First-principles data

When BiO6Pb2Ta (#123) is calculated with MACE-MPA-0 (machine-learned potential), the volume per atom is 16 Å³ per atom.
We ran vdW-DF2 on NaNbO3 (sodium metaniobate) (#161) (uniaxial strain ∥ [0001]: -1.5%) and found that its volume per atom is 13 Å³ per atom. Experimentally, unstrained NaNbO3 (R3c) has a volume of 11.93 Å³/atom (84 K, diffraction).
When PtNi3Si4 (Pmc21) is calculated with PET-MAD-S 1.6 (machine-learned potential), the volume per atom is 13 Å³ per atom.
When cubic perovskite caesium cadmium fluoride (#221) (uniaxial strain ∥ [001]: +2.4%) is calculated with PBE+D3, the volume per atom is 19 Å³ per atom.
When Cd3HgTe6Zn2 (#8) is calculated with PET-OMAD-S (machine-learned potential), the volume per atom is 32 Å³ per atom.
We ran rev-vdW-DF2 on S2SnZn (#160) ((0001) plane strained biaxially by -2.4%) and found that its volume per atom is 24 Å³ per atom.
We ran GGA-PBEsol on Co2GeSi (#123) (uniaxial strain ∥ [110]: +2%) and found that its volume per atom is 11 Å³ per atom.
When Al6Co2CuNiPt2 (#25) (uniaxial strain ∥ [001]: +1.6%) is calculated with MACE-MPA-0 (machine-learned potential), the volume per atom is 13 Å³ per atom.
When Cd3Hg2S5 (#119) is calculated with CHGNet 0.3.0+D3(BJ) (machine-learned potential), the volume per atom is 26 Å³ per atom.
We ran GGA-PBEsol on CuSn2Zr (#129) and found that its volume per atom is 20 Å³ per atom.
When GeSiTaTi (#47) ((001) plane strained biaxially by -1%) is calculated with PET-OMat-S (machine-learned potential), the volume per atom is 16 Å³ per atom.
We ran GGA-PBE on AsFe3P2Rh3 (#6) (uniaxial strain ∥ [010]: +1.5%) and found that its volume per atom is 13 Å³ per atom.
When Bi3Hg (#139) is calculated with GGA-PBE, the volume per atom is 30 Å³ per atom.
When Se10Sn3Zr2 (#12) ((100) plane strained biaxially by +3%) is calculated with r2SCAN+rVV10, the volume per atom is 27 Å³ per atom.
We ran GGA-PBE on Ta4GeAlC2 (P-6m2) and found that its volume per atom is 14 Å³ per atom.
We ran GGA-PBEsol on β-MgPd3 (Pm-3m) and found that its volume per atom is 15 Å³ per atom.